DFT results

Nb3GaN in Cmcm by hybrid DFT (HSE06) → D(E) averaged from about 0.2 eV below to about 0.2 eV above EF 0.395 states/eV per atom
CuSe in I4/m by DFT (LDA) → volume 18.9 Å³ per atom [experimental value: CuSe (P63/mmc): volume = 19.31 Å³/atom (diffraction)]